We ran GGA-PBEsol on Hf2TaC3 [P-3m1, no. 164] and found that its density ρ is 13.52 g cm⁻³, its average nearest-neighbor distance ⟨dNN⟩ is 2.260 angstrom, its lattice parameter a is 3.212 angstrom, its lattice constant c is 7.887 angstrom and its avg. NN distance at the Ta site (6 neighbors) is 2.237 angstrom.

When chalcopyrite CuAlSe2 is calculated with PET-OMAD-S (machine-learned potential), the C44 is 38.20 GPa, the Poisson's ratio (Hill) is 0.331, the polycrystalline longitudinal sound velocity is 4.675 km/s, the S-wave velocity of the polycrystalline material is 2.350 km/s and the elastic Debye temperature θD is 283.1 K.

When Nb3In [Pm-3n, no. 223] is calculated with GGA-PBEsol, the K0 is 169 GPa.

When Ca2PI [R-3m, no. 166] (P = 2 GPa) is calculated with HSE06@PBE, the computed lowest direct band-gap energy E_dir is 2.629 eV.

When cubic antiperovskite Sr3NSb (biaxial ε∥ = +1.6%, (111) plane) is calculated with PET-OMAD-S+D3(BJ) (machine-learned potential), the strain energy Es is 4.999 meV/atom and the mean in-plane normal stress in the tension-positive convention is 1.839 GPa.

We ran LDA on zinc-blende GaAs and found that its computed band gap Eg is 0.46 eV. When it is measured, the band gap is 1.4 eV (300 K).

When rock-salt LaS [Fm-3m] is calculated with r²SCAN, the near-Fermi-level density of states (DOS, window half-width ≈ 0.2 eV) is 0.560 states/eV per atom, the Fermi-surface average of vF is 7.147 10⁵ m/s, the free-carrier plasma energy averaged over all directions is 5.830 eV and the (ρλ)_avg over directions is 11.25 10⁻¹⁶ Ω m².

We ran MACE-MPA-0 (machine-learned potential) on AlB2-type HfB2 [P6/mmm, no. 191] and found that its volume per atom is 10.0 Å³ per atom. In the lab, it shows a volume of 9.90 Å³/atom (diffraction).

We ran LDA on CsCl-type MgPd [Pm-3m, no. 221] (biaxial ε∥ = +1%, (001) plane) and found that its computed band gap Eg is 0.00 eV.

We ran GGA-PBEsol on β-LiAl [Fd-3m] (-2% biaxial strain in the (001) plane) and found that its near-Fermi-level density of states (DOS, window half-width ≈ 0.2 eV) is 0.178 states/eV per atom, its Fermi-surface average of vF is 5.692 10⁵ m/s, its free-carrier plasma energy averaged over all directions is 3.176 eV, its intraband plasma frequency ωp (E ∥ ab) is 3.038 eV, its free-carrier plasma energy in the c direction is 3.434 eV and its (ρλ)_avg over directions is 30.72 10⁻¹⁶ Ω m².

We ran EAM (force field) on CoCuAl3 [P3m1, no. 156] and found that its Hill shear modulus is 15.87 GPa, its VRH-averaged elastic modulus E is 44.95 GPa, its C11 is 113.4 GPa, its C12 is 97.09 GPa, its C13 is 64.77 GPa and its C33 is 127.8 GPa.

We ran GGA-PBE on B2 RuAl [Pm-3m] and found that its volume per atom is 13.6 Å³ per atom. In the lab, it shows a volume of 13.39 Å³/atom (diffraction).

We ran GGA-PBE on LiI [Fm-3m, no. 225] and found that its volume per atom is 27.3 Å³ per atom. When it is measured, the volume is 27.00 Å³/atom (diffraction).

When rock-salt BaTe [Fm-3m] is calculated with GGA-PBEsol, the volume per atom is 41.9 Å³ per atom. As measured, it has a volume of 42.62 Å³/atom (diffraction).

When chalcopyrite CuAlS2 [I-42d, no. 122] is calculated with HSE03, the computed band gap Eg is 2.90 eV. In the lab, it shows a band gap of 3.49 eV (chalcopyrite, 300 K, direct, electroreflectance).

We ran LDA on clausthalite (PbSe) and found that its volume per atom is 27.5 Å³ per atom. Experimentally, it has a volume of 28.45 Å³/atom (120 K, diffraction).

When Hf2TiC2N [P-3m1, no. 164] is calculated with GGA-PBEsol, the formation energy from the elements is -1.30 eV atom⁻¹.

When WMoC [R3m, no. 160] is calculated with r²SCAN, the phonon-limited in-plane resistivity ρab at 300 K is 11.90 μΩ-cm, the c-axis electron-phonon resistivity at 300 K is 18.20 μΩ-cm, the λ is 0.489 and the conduction-electron mean free path at 300 K is 6.554 nm.

We ran GGA-PBEsol on Ti2Mo2CN [I-4m2, no. 119] and found that its formation energy from the elements is -0.68 eV atom⁻¹.

When PbTiO3 [P4mm] is calculated with GGA-PBEsol, the C33 is 55.81 GPa, the C44 is 57.65 GPa, the Poisson's ratio (Hill) is 0.261, the polycrystalline longitudinal sound velocity is 4.322 km/s, the S-wave velocity of the polycrystalline material is 2.456 km/s and the elastic Debye temperature θD is 350.0 K. In the lab, it shows a C33 of 105 GPa (single crystal, Brillouin scattering), a C44 of 69 GPa (tetragonal), a Poisson's ratio of 0.2 (perovskite, ceramic, approximate) and a Debye temperature of 337 K (polycrystal, calorimetric, specific heat).

When Mg4Te3Se [Cm, no. 8] is calculated with vdW-DF-C09 (remark: doubtful: it includes the strain energy of another functional's geometry), the formation energy from the elements is -0.94 eV atom⁻¹.

When B2 YZn [Pm-3m] (-1% biaxial strain in the (001) plane) is calculated with GGA-PBEsol, the volume per atom is 21.6 Å³ per atom. Measurements on unstrained YZn (Pm-3m) find a volume of 22.56 Å³/atom (diffraction).

When AlB3N4 [P-43m, no. 215] is calculated with r²SCAN, the hole effective mass (harmonic mean over directions) is 0.638 mₑ.

When AgMo [P4/nmm, no. 129] is calculated with PET-OMAD-S (machine-learned potential) (remark: without LO-TO splitting), the ω_max(Γ) is 254 1/cm.

We ran GGA-PBEsol on K3P [Fm-3m, no. 225] and found that its computed band gap Eg is 0.91 eV.

When L12 Pt3Sn is calculated with GGA-PBE, the near-Fermi-level density of states (DOS, window half-width ≈ 0.2 eV) is 0.302 states/eV per atom and the Fermi-surface average of vF is 2.997 10⁵ m/s.

We ran PET-OMAD-S (machine-learned potential) on Sr4SO3 [Pm-3m, no. 221] and found that its volume per atom is 19.7 Å³ per atom.

We ran LDA on AlB2P2As [I-4m2] (+0.5% uniaxial strain along [001]) and found that its computed band gap Eg is 0.47 eV.

When B4SbP3 [P-43m, no. 215] is calculated with PET-MAD-S 1.6 (machine-learned potential), the volume per atom is 13.1 Å³ per atom.

When zinc-blende BAs is calculated with AM05, the volume per atom is 13.6 Å³ per atom. In the lab, it shows a volume of 13.63 Å³/atom (diffraction).

We ran PBE+D3 on zinc-blende InP and found that its volume per atom is 26.3 Å³ per atom. As measured, it has a volume of 25.41 Å³/atom (diffraction).

When Ti2Ag [I4/mmm, no. 139] (fixed Ti2Cd cell) is calculated with GGA-PBEsol, the average nearest-neighbor distance ⟨dNN⟩ is 2.812 angstrom and the avg. NN distance at the Ag site (12 neighbors) is 2.984 angstrom.